First-principles data

| compound | space group | system | functional | remark | result | measured |
|---|---|---|---|---|---|---|
| SSeZn2 | P3m1, #156 | - | PBE+SOC | - | lowest optical phonon at the zone centre (negative if imaginary) 60.78 cm⁻¹ | - |
| ThB6 (thorium hexaboride) | Pm-3m, #221 | +1.6% biaxial strain in the (001) plane, other dimensions held | DFT (r2SCAN) | - | lowest optical phonon at the zone centre (negative if imaginary) 161.8 cm⁻¹ | - |
| Al3InN7Sc3 | I4mm, #107 | - | DFT (PBE) | - | calculated smallest direct gap 0.350 eV | - |
| epsilon-FeSi | P213 | +0.5% biaxial strain in the (111) plane | DFT (PBE) | - | lattice constant a 4.455 Å; density 6.304 g/cm³; mean distance to the nearest neighbour 2.276 Å; shortest distance from Si to its first shell of neighbours 2.268 Å; longest distance from Si to its first shell of neighbours 2.772 Å; strain normal to the (111) plane -0.253 % | unstrained FeSi (P213): density 6.1 g/cm³; unstrained FeSi (cubic, P213): a = 4.49 Å |
| Sb2GaP2As | Cm | - | PET-OMat-S (machine-learned potential) | - | energy of formation 0.06 eV/atom | - |
| Cd2S3Se2Zn3 | R3m, #160 | +3% uniaxial strain along [0001], other dimensions held | r2SCANh | - | calculated smallest direct gap 2.124 eV | - |
| Li2OSeZn | P4/mmm, #123 | +1.2% uniaxial strain along [100] | MACE-MPA-0 (machine-learned potential) | - | volume 13.3 Å³/atom | - |
| 1T-NbSe2 | P-3m1 | -1% biaxial strain in the (0001) plane | PBE+D3(BJ) | - | lattice constant a 3.390 Å; lattice constant c 6.136 Å; density 6.822 g/cm³; mean distance to the nearest neighbour 2.591 Å; shortest distance from Se to its first shell of neighbours 2.591 Å; longest distance from Se to its first shell of neighbours 2.591 Å | unstrained NbSe2 (1T, P-3m1): a = 3.53, c = 6.29 Å; unstrained NbSe2 (hexagonal, P63/mmc): density 6.3 g/cm³ (298 K) |
| Ca2SiO4 (C2S) | P21/c, #14 | - | MACE-MPA-0 (machine-learned potential) | - | bulk modulus 86 GPa | bulk modulus 103 GPa (powder) |
| cubic terbium dihydride | - | -2.25% biaxial strain in the (111) plane | LDA (VWN) | not the ground state | net moment 1.97 μB/atom | - |
| Al2AsP | R3m, #160 | +3% uniaxial strain along [0001], other dimensions held | GFN1-xTB (tight binding) | - | energy relative to the unstrained cell 7.352 meV/atom; uniaxial stress, positive in tension 3.565 GPa | - |
| C2SiTi | P3m1, #156 | - | MACE-MPA-0 (machine-learned potential) | - | energy of formation -0.16 eV/atom | - |